Simulation summary

We ran PBE+D3(BJ) on In₃GaTe₄ [P3m1, No. 156] and found that its a-axis length is 4.250 angstrom, its lattice parameter c is 17.38 angstrom, its density is 5.648 g/cm3, its mean nearest-neighbor separation is 2.761 angstrom, its d_min(Ga–first shell) is 2.623 angstrom and its distance from Ga to its farthest first-shell neighbor is 2.738 angstrom. When PtNi3Ge2Si2 [Pm] (+3% uniaxial strain along [001]) is calculated with PBEsol, the a-axis length is 5.292 angstrom, the b is 3.411 angstrom, the lattice parameter c is 5.958 angstrom, the density is 8.842 g/cm3, the mean nearest-neighbor separation is 2.332 angstrom and the d_min(Ni–first shell) is 2.296 angstrom. When AgAl [P6̄m2, No. 187] (+1.6% uniaxial strain along [0001]) is calculated with PBE, the a-axis length is 2.965 angstrom, the lattice parameter c is 4.479 angstrom, the density is 6.568 g/cm3, the mean nearest-neighbor separation is 2.819 angstrom, the d_min(Ag–first shell) is 2.819 angstrom and the distance from Ag to its farthest first-shell neighbor is 2.965 angstrom. When Ni2Cu5 [R-3m] (+2.4% biaxial strain in the (0001) plane) is calculated with LDA, the a-axis length is 2.523 angstrom, the lattice parameter c is 41.72 angstrom, the density is 9.426 g/cm3, the mean nearest-neighbor separation is 2.452 angstrom, the d_min(Cu–first shell) is 2.446 angstrom and the distance from Cu to its farthest first-shell neighbor is 2.523 angstrom. When YGe₂SbTe₅ [P3m1, No. 156] is calculated with rev-vdW-DF2, the a-axis length is 4.276 angstrom, the lattice parameter c is 17.21 angstrom, the density is 6.057 g/cm3, the mean nearest-neighbor separation is 2.980 angstrom, the d_min(Te–first shell) is 2.926 angstrom and the distance from Te to its farthest first-shell neighbor is 3.267 angstrom. We ran r2SCAN on rock-salt TiC [Fm-3m] (at 6 GPa) and found that its a-axis length is 4.301 angstrom, its density is 4.998 g/cm3, its mean nearest-neighbor separation is 2.151 angstrom, its d_min(Ti–first shell) is 2.151 angstrom, its distance from Ti to its farthest first-shell neighbor is 2.151 angstrom and its relative volume change is -2.179 %. Experiment gives TiC (Fm-3m) at ambient pressure a = 4.32 Å. Experiment gives TiC (face centered cubic, Fm-3m) at ambient pressure a density of 4.92 g/cm³. When Ge₁₅Si [P3m1, No. 156] (+1.2% biaxial strain in the (0001) plane) is calculated with PBE, the a-axis length is 4.108 angstrom, the lattice parameter c is 26.48 angstrom, the density is 4.797 g/cm3, the mean nearest-neighbor separation is 2.494 angstrom, the d_min(Si–first shell) is 2.457 angstrom and the distance from Si to its farthest first-shell neighbor is 2.490 angstrom. We ran PBEsol on TaNb2N3 [Amm2] (-1.5% uniaxial strain along [100]) and found that its a-axis length is 2.819 angstrom, its b is 2.939 angstrom, its lattice parameter c is 15.27 angstrom, its density is 10.73 g/cm3, its mean nearest-neighbor separation is 2.200 angstrom and its d_min(N–first shell) is 2.191 angstrom.